- NiSe (nickel selenide) (space group Cmcm, orthorhombic): LDA mean atomic volume 15 Å³/atom; vs experiment: NiSe (P63/mmc): volume = 15.55 Å³/atom (diffraction)
- LiZn$_2$VMoO$_8$ (space group R3, rhombohedral): r2SCAN mean atomic volume 15 Å³/atom